{"compound": "Sr2Zn4Ga3Sn", "space_group": "#115", "system": "under an applied pressure of 6 GPa", "method": "HSE06", "calculated band gap [eV]": 0.00}
{"compound": "SnSe", "space_group": "#11", "method": "HSE06", "calculated smallest direct gap [eV]": 1.037, "hole mass (harmonic mean over directions) [m_e]": 0.146, "experimental value": "SnSe (orthorhombic Pnma (layered, black-phosphorus-like)): hole mass = 0.2 m_e (Shubnikov-de Haas oscillations); SnSe (orthorhombic layered Pmcn, Pnma): smallest direct gap = 1.05 eV (300 K, polarised white-light reflection/transmission)"}
{"compound": "Zr2TiCu3", "space_group": "#123", "method": "PBEsol", "lowest optical phonon at the zone centre (negative if imaginary) [cm⁻¹]": 83.21}
{"compound": "ordered SrMg0.5Hg0.5As2", "space_group": "#119", "method": "PBEsol", "formation energy [eV per atom]": -0.68}